Computed values

With r²SCAN, we obtain for PuSi2 in P6/mmm a shear modulus of 66 GPa and a Young's modulus of 163 GPa.
With r²SCAN, against HSE06's band edges, we obtain for an interstitial copper atom in CNGS (NbGa3Ca3Si2O14) a donor energy level below the bottom of the conduction band of 0.51 eV, a min(E_T − E_V, E_C − E_T) for the deepest defect level of 2.36 eV and an E_A − E_V of 4.82 eV.
With HSE06 (on a learned potential's structures, which DFT didn't relax again where its forces were small, with any size correction from that potential's own relaxations, and in HSE06's lattice), we obtain for wolframite-type ScNbO4 in P2/c (remark: here with no correction for the supercell's size) an E_m(V_O) for 3D percolation (HSE06) of 1.58 eV.
With RPBE, we obtain for a (010) slab of Zr3SiC in Cmcm (slab: large) a ΔE_H (RPBE) of -0.84 eV.
With r²SCAN+rVV10, we obtain for SnNaP in P63mc a density of 3.80 g cm⁻³, an E_compound − E_competing phases of -40 meV per atom and a cohesive energy E_c of 3.11 eV atom⁻¹.
Calculations on a (110) slab of Ta2NdO6F in Imma with band alignment in G0W0 (on r²SCAN's bands) (remark: about 0.5 eV less on a face of like energy) yield a G₀W₀ band-edge margin for HER at pH 7 of 0.63 eV and a limiting driving force for water splitting at pH 7 on the most stable surface (G0W0) of 0.63 eV.
Calculations on KAgO in I4/mmm with r²SCAN yield a volume per atom of 22 A^3/atom. As measured, it has a volume of 22.40 Å³/atom (diffraction).
With the study of adsorption in HSE06+D4 (starting from r²SCAN's structures), we obtain for the (112) surface of MgPd5Te in P4/mmm an adsorption energy of carbon from HSE06 with the D4 dispersion correction of 2.627 eV.
Calculations on MgI2O6 in P21 with HSE06 yield a theoretical band gap E_g of 5.1 eV.
With r²SCAN, we obtain for a neutral nitrogen vacancy defect in MoTi5N6 in C2/m (at the N-rich extreme) a ΔE_f of 2.4 eV.
Calculations on MgSeO3 in Pnma with r²SCAN+U, scaled to measurement yield a Mn²⁺ emission energy (r2SCAN+U) of 1.81 eV.
With r²SCAN+rVV10, we obtain for LiZnP in F-43m a magnetic moment per atom of 0.0 μB/atom.